DFT results

- diiron silicide (Fe₂Si) [I4/mmm], Sb substitutional on Si, sublattice concentration 1/9: GGA-PBEsol density of electronic states g(E) within roughly 0.4 eV on either side of the Fermi level 0.872 states/eV per atom, spin polarization P close to the Fermi level -15.86 %, total spin magnetic moment of the cell 29.82 μB, largest single-site spin moment (m_max) 1.811 μB
- WCr₂Si₆(001) slab [C222], thickness t = 6.4 Å: r²SCAN (remark: doubtful: it includes the strain energy of another functional's geometry) surface energy σ 2.00 J m-2
- InGaNAs(112̄0) slab [P3m1], thickness t = 5.6 Å: RPBE+D3 VBM depth below vacuum 4.62 eV
- Ga₂AlAsSb₂, (010)-cut slab, film thickness ca. 9 Å, Miller indices {100} in the underlying tetragonal lattice, N substitution at the outermost As positions: PW91 theoretical VBM–CBM gap 0.00 eV
- zirconium titanate (ZrTiO₄) [C2/m]: GGA-PBE a 10.98 Å, cell parameter along the b axis 3.918 Å, c-axis lattice parameter 7.832 Å, ρ_calc 4.292 g/cm³, mean NN distance 1.980 Å, angle β between the conventional lattice vectors a and c 111.0 deg; vs experimental value: ZrTiO4 (orthorhombic, Pbcn): density = 5.15 g/cm³ (theoretical density from unit cell)
- WP [P-6m2]: GGA-PBE density of electronic states g(E) within roughly 0.2 eV on either side of the Fermi level 0.372 states/eV per atom, average Fermi velocity 6.961 10⁵ m/s
- PtBi2 [P31m], Sn substituting for Bi (site 2 of 3), 1 in 18: GGA-PBEsol a 6.583 Å, c-axis lattice parameter 6.086 Å, ⟨d⟩ from the doped site to its 3 NNs 2.733 Å, relative change in mean atomic volume -0.435 %
- SnGe2N4 [P21/m], neutral Sn vacancy, 28-atom cell, from the pure elements: SevenNet-l3i5 (machine-learned potential) formation energy E_f 7.97 eV
- wurtzite zinc oxide(101̄0) slab, thickness t = 5.6 Å: GGA-PBEsol surface energy σ 0.92 J m-2
- PdNiGeSi(010) slab [P2₁/m], thickness t = 6.9 Å: LDA theoretical VBM–CBM gap 0.00 eV
- In₂GaPAs₂ [P3m1], neutral As interstitial, simulation box of 24 atoms: GGA-PBE maximum host-atom displacement 0.946 Å
- Mg₂SnSiP₄ [I4̄]: GGA-PBE volume per atom 23.3 Å3/atom
- HfSn₃S₇Se [Pm], In substitutional on Sn (site 3 of 3), sublattice concentration 1/6: GGA-PBE (remark: doubtful: it includes the strain energy of another functional's geometry) substitutional energy 0.20 eV
- α-cesium perrhenate(001) slab, thickness t = 11.0 Å: HSE06@PBE VBM depth below vacuum 8.55 eV
- tetragonal hafnium oxide: GGA-PBEsol (remark: doubtful) mean NN distance 2.076 Å, shortest interatomic distance 2.076 Å
- Mg₃ZnSn₂O₈ [Pm]: GGA-PBE enthalpy of formation -2.02 eV per atom
- Bi₂Sb₂SeTe₅ [Cm], atomically thin sheet, 1L: PBE+D3 E_vac − E_CBM 4.14 eV
- WTiCAl [R3m], neutral Ti vacancy, 28-atom cell: GGA-PBE density of electronic states g(E) within roughly 0.4 eV on either side of the Fermi level 0.466 states/eV per atom
- A-lanthanum oxide(101̄1) slab, thickness t = 8.9 Å: GGA-PBEsol mean NN distance 2.274 Å, vertical distance between the film's topmost and bottommost nuclei 7.841 Å, shortest interatomic distance 2.167 Å
- TiNiGe [Pnma]: GGA-PBEsol a 6.177 Å, cell parameter along the b axis 3.709 Å, c-axis lattice parameter 7.074 Å, ρ_calc 7.343 g/cm³, mean NN distance 2.425 Å, shortest interatomic distance 2.342 Å; vs experimental value: a = 6.244, b = 3.747, c = 7.147 Å (powder, experimental cell quoted from ICSD 53862, on the paper's own axes), density = 7.11 g/cm³ (NiTiSi type, 293 K, X-ray density, X-ray diffraction)
- Li₂HOI [Pnma]: GGA-PBE enthalpy of formation -1.51 eV per atom
- zinc-blende gallium nitride, O substitutional on N, sublattice concentration 1/16: PBE+D3(BJ) (remark: doubtful) total spin magnetic moment of the cell 0.182 μB, largest single-site spin moment (m_max) 0.010 μB
- In₃PAs₂(100) slab [C2], thickness t = 18.9 Å: SCAN theoretical VBM–CBM gap 0.88 eV; vs experimental value: bulk In3PAs2 (alloy, F-43m): band gap = 0.7 eV (0 K, transmission edge and photoluminescence)
- SrCd₂Sb₂, (112̄0)-cut slab, t ≈ 9 Å, outermost Sb atoms replaced with P: HSE VBM depth below vacuum 3.94 eV